PdNi7Ge4Si4 [Pm] (+1.6% uniaxial strain parallel to [001]) was studied in DFT (r2SCAN), where its lattice constant a equals 5.309 Å, its cell parameter along the b axis equals 6.707 Å, its c lattice constant equals 5.864 Å, its mass per unit volume equals 7.317 g/cm^3, its average nearest-neighbor distance equals 2.308 Å and its shortest Si–neighbor distance in the first coordination shell equals 2.250 Å.

Within r²SCAN+D3(BJ), Al4TeSeS2 [P3m1] (at 6 GPa) is found to have a volume of 21.7 Å3/atom.

Experiment gives unstrained Se (P3121) a band gap of 1.8 eV (298 K). gray selenium (Se) ((10-10)-plane biaxial strain: -0.8%) was studied in hybrid DFT (HSE06), where its theoretical E_g equals 1.14 eV.

Ta4SSe7 [P3m1] was studied in DFT-LDA, where its formation energy equals -0.88 eV atom⁻¹.

Within DFT (r2SCAN), Mn3PdN antiperovskite (ferromagnetic order) is found to have a net magnetic moment μ of 2.22 Bohr magnetons per atom.

Ge3Si5C5Sn3 [R3m] was studied in PET-OMat-S (machine-learned potential), where its Hill shear modulus equals 62.69 GPa, its Young's modulus E in the Hill approximation equals 156.1 GPa, its elastic constant C11 equals 177.7 GPa, its elastic constant C12 equals 56.60 GPa, its elastic constant C13 equals 54.97 GPa and its elastic constant C33 equals 237.6 GPa.

A sheet of HfSSe (+2.4% biaxial strain in its plane) was studied in DFT (PBEsol), where its strain energy E_s equals 11.93 meV per atom and its mean in-plane 2D stress (positive = tensile) equals 1.997 N/m.

As measured, Te (P3121) at ambient pressure has a volume of 33.94 Å³/atom (diffraction). tellurium [P3_221] (at a pressure of 4 GPa) was studied in AM05, where its volume equals 29.4 Å3/atom.

WMoS2Se2 [P3m1] ((0001)-plane biaxial strain: -3%) was studied in PBE+D3(BJ), where its lattice constant a equals 3.117 Å, its c lattice constant equals 12.55 Å, its mass per unit volume equals 7.894 g/cm^3, its average nearest-neighbor distance equals 2.430 Å, its shortest Mo–neighbor distance in the first coordination shell equals 2.383 Å and its distance from molybdenum to the furthest atom in its first coordination sphere equals 2.508 Å.

Within DFT (PBEsol), FeIr [R-3m] ((0001)-plane biaxial strain: -3%) is found to have a lattice constant a of 2.572 Å, a c lattice constant of 12.79 Å, a mass per unit volume of 16.87 g/cm^3, an average nearest-neighbor distance of 2.572 Å, a shortest Fe–neighbor distance in the first coordination shell of 2.572 Å and a distance from iron to the furthest atom in its first coordination sphere of 2.598 Å.

ZrTa2MoSi8 [C222] was studied in DFT (r2SCAN) (remark: doubtful: it includes the strain energy of another functional's geometry), where its formation energy equals -0.40 eV atom⁻¹.

Within DFT (PBEsol), BaSrHf2O6 [P4/mmm] (+1% uniaxial strain parallel to [001]) is found to have a CBM effective mass of 0.47 m_e.